Compound & Space group & System & measured & Theory & Remark & Result \\
\hline
triclinic N1 Ti3 Zr3 & P1 & - & - & PBEsol & - & average volume per atom 17 Å³/atom \\
monoclinic As1 I1 Te1 & C2/m & - & - & sX-LDA & - & calculated direct band gap 1.096 eV; total energy with respect to the P3m1 structure -0.65 meV/atom \\
rhombohedral Hf1 S6 Sn1 Ti1 & R-3 & R-3 ordered phase, 100% dissimilar pairs & - & optB86b-vdW & doubtful: it includes the strain energy of another functional's geometry & energy relative to the ordered R3 structure 0.148 meV/atom \\
tetragonal I6 K2 Pt1 & P4/mnc & - & - & PBEsol & doubtful & CBM effective mass 0.87 m_0 \\
LuScCu2O2Se2 & P4mm & - & - & PBEsol & - & elastic constant C33 128.9 GPa; elastic constant C44 17.54 GPa; median optical excitation energy 4.713 eV; Poisson's ratio ν_H in the Hill approximation 0.343; isotropic aggregate V_P 4.396 km s⁻¹; transverse wave speed c_T in a polycrystalline solid 2.151 km s⁻¹ \\
monoclinic ordered Hf0.8Zr0.2S1.6Te0.4 & C2/m & under an applied pressure of 2 GPa & - & vdW-DF & - & N(E) within ~0.4 eV of E_F 0.191 states/eV per atom \\
tetragonal Br2 Cl4 Se1 Tl2 & I4/mmm & (001) in-plane biaxial strain of -3% & - & HSE06 & - & CBM effective mass 0.54 m_0 \\
trigonal S6 Se2 Ta3 V1 & P3m1 & - & - & r²SCAN & doubtful: a missing or small moment may come from starting with too little spin, or none & spin polarization near E_F 5.59 % \\
tetragonal Au1 Ge1 In1 S4 & I-4 & - & - & WC & - & average volume per atom 23 Å³/atom \\
cubic In2 Pd1 & Fm-3m & - & - & HSE06 & - & N(E) within ~0.2 eV of E_F 0.328 states/eV per atom; average electron speed at the Fermi level 13.57 10⁵ m/s; G_VRH 26.75 GPa; Young's modulus (Voigt–Reuss–Hill average) 72.68 GPa; elastic constant C11 119.8 GPa; elastic constant C12 68.59 GPa \\
tetragonal Au4 Ni3 & I4/mmm & - & - & EAM (force field) & - & elastic constant C44 62.76 GPa; Poisson's ratio ν_H in the Hill approximation 0.400; isotropic aggregate V_P 3.462 km s⁻¹; transverse wave speed c_T in a polycrystalline solid 1.415 km s⁻¹; Debye temperature from elastic constants 195.6 K \\
orthorhombic Co1 Ir1 Rh1 V1 & Pmmm & - & - & LDA & - & N(E) within ~0.2 eV of E_F 0.645 states/eV per atom; average electron speed at the Fermi level 4.069 10⁵ m/s \\
orthorhombic B2 Ga2 Ru3 & Cmmm & uniaxial strain ∥ [001]: +2.4% & - & HSE06 & - & average volume per atom 11 Å³/atom \\
orthorhombic O3 Sr1 Zr1 & Pnma & - & - & PBEsol & - & calculated energy band gap 3.7 eV \\
orthorhombic Li1 S3 Ta1 & Pnma & (010) in-plane biaxial strain of +3% & - & HSE06 & - & calculated direct band gap 1.745 eV \\
rutile TaO2 & P42/mnm & uniaxial strain ∥ [100]: +2.25% & TaO2 (P42/mnm): band gap 0.3 eV (film, spectroscopic ellipsometry) & PBEsol & - & calculated energy band gap 0.0 eV \\
rhombohedral Bi2 Pb1 S4 & R-3m & (0001) in-plane biaxial strain of -1% & - & AK13 & - & calculated direct band gap 1.856 eV \\
trigonal Al2 Au3 Pd1 Zr2 & P3m1 & - & - & MACE-MPA-0 (machine-learned potential) & - & average volume per atom 18 Å³/atom \\
monoclinic Ag2 S3 Sn1 Te1 Zn1 & Cm & - & - & HSE06 & - & shortest Ag–X distance (X in the first shell) 2.552 angstrom; d_max from Ag to its first coordination shell 2.792 angstrom \\
L12 CoNi3 & Pm-3m & - & - & MN15-L & doubtful & N(E) within ~0.2 eV of E_F 1.392 states/eV per atom; average electron speed at the Fermi level 2.331 10⁵ m/s \\
orthorhombic Mn1 Rh3 Sc2 & Cmmm & - & - & PBEsol & - & N(E) within ~0.2 eV of E_F 0.329 states/eV per atom; spin polarization near E_F 30.60 %; largest local spin magnetic moment μ_spin 3.690 μB \\
CoNiCu & P3m1 & at 12 GPa & - & optB88-vdW & - & N(E) within ~0.2 eV of E_F 0.987 states/eV per atom; average electron speed at the Fermi level 3.156 10⁵ m/s; spin polarization near E_F -64.35 %; largest local spin magnetic moment μ_spin 1.446 μB \\
Mn2GeCl6 & C2/m & on the lattice of Mn2GeBr6 & - & MVS & - & magnetic moment 1.1 μB/atom \\
cubic Mg3 Tm1 & Pm-3m & with the lattice vectors of TmIn3 & - & HISS & - & magnetic moment 0.3 μB/atom \\